Calculated properties

[MACE-MPA-0+D3(BJ) (machine-learned potential)] rock-salt NSc [Fm-3m]: volume = 11 Å³ per atom; vs observed: volume = 10.94 Å³/atom (diffraction)
[DFT (LDA)] ordered ScIn0.5Al0.5O3 [R3]: volume = 11 Å³ per atom
[SevenNet-0 (machine-learned potential)] GeO6Ti2 [C2]: volume = 18 Å³ per atom
[DFT (LDA)] diamond cubic Si [Fd-3m]: volume = 20 Å³ per atom; vs observed: volume = 20.02 Å³/atom (298 K, diffraction)
[DFT-r2SCAN] Br3GaLa3 [Pm-3m]: volume = 33 Å³ per atom; vs observed: volume = 32.03 Å³/atom (diffraction)
[DFT-PBEsol] BiSn [I-4m2]: volume = 30 Å³ per atom
[DFT-PBEsol] ordered Al0.25In0.75N [P-43m]: volume = 14 Å³ per atom
[DFT-r2SCAN] HfVO4 [Cmmm]: volume = 11 Å³ per atom
[DFT-PBEsol] Cu3Ni2 [Immm]: volume = 11 Å³ per atom
[PBE+D3(BJ)] ordered W0.5Mo0.5S1.5Se0.5 [Pm]: volume = 18 Å³ per atom
[r²SCAN+rVV10] AlInO4Zn [Imma]: volume = 11 Å³ per atom
[DFT-PBEsol] BaMoO4Sr [I4mm]: volume = 15 Å³ per atom
[DFT-PBEsol] Li6TaNb2O6 [P-31m]: volume = 9 Å³ per atom
[PET-OMAD-S (machine-learned potential)] ordered Pd3Zn0.5Hg0.5 [P-6m2]: volume = 15 Å³ per atom
[DFT-PBE] C5Si3 [P-43m]: volume = 9 Å³ per atom
[Stillinger-Weber (force field)] Hg3SeTe2 [P3m1]: volume = 32 Å³ per atom